| Formula | Symmetry | System | Method | Remark | Result | experiment |
|---|---|---|---|---|---|---|
| Mg2ScTa | Pmm2 | -2% biaxial strain in the (001) plane | PBEsol | - | electronic density of states near the Fermi level (within about 0.2 eV) 1.048 states/eV per atom; energy difference ΔE with respect to the unstrained lattice 4.385 meV/atom; mean in-plane stress (negative in compression) -1.897 GPa | - |
| vanadium disulfide | - | sheet | LDA | - | electronic density of states near the Fermi level (within about 0.2 eV) 0.749 states/eV per atom; spin polarisation in the vicinity of the Fermi level -15.13 %; maximum site-projected spin moment 0.573 Bohr magnetons | - |
| BaSb2 | Cmmm | - | PBEsol | - | electronic density of states near the Fermi level (within about 0.2 eV) 0.499 states/eV per atom; mean Fermi speed 5.170 10⁵ m/s; total energy with respect to the P21/m structure 112.0 meV/atom | - |
| Ge5Si2C | P3m1 | - | r2SCAN | - | electronic density of states near the Fermi level (within about 0.2 eV) 0.058 states/eV per atom | - |
| L12 LaPb3 | Pm-3m | - | r²SCAN+D3(BJ) | doubtful: the k-mesh, or the interpolation on it, may be too coarse | electronic density of states near the Fermi level (within about 0.2 eV) 0.645 states/eV per atom; mean Fermi speed 5.372 10⁵ m/s | - |
| potassium chromium trifluoride | Pm-3m | - | LDA | - | electronic density of states near the Fermi level (within about 0.2 eV) 0.185 states/eV per atom; spin polarisation in the vicinity of the Fermi level 100 %; maximum site-projected spin moment 3.720 Bohr magnetons | KCrF3 (monoclinic perovskite (I112/m), C2/m): ordered moment 3.34 μB (for Cr, 10 K, neutron powder diffraction) |
| TiTaCo3Al3 | Pmm2 | at 3 GPa | LDA | - | electronic density of states near the Fermi level (within about 0.2 eV) 0.912 states/eV per atom | - |
| A15 Mo3Al | - | -1.2% biaxial strain in the (001) plane | r2SCAN | - | electronic density of states near the Fermi level (within about 0.2 eV) 0.412 states/eV per atom; energy difference ΔE with respect to the unstrained lattice 7.560 meV/atom; mean in-plane stress (negative in compression) -6.530 GPa | - |